Compound; Space group; Theory; Result; measured
ZnCu2O4; Fd-3m; hybrid DFT (HSE06); net moment 0.57 μB per atom; -
Ti; Fd-3m; revTPSS; volume 17.7 Å³ per atom; Ti (P63/mmc): volume 17.66 Å³/atom (diffraction)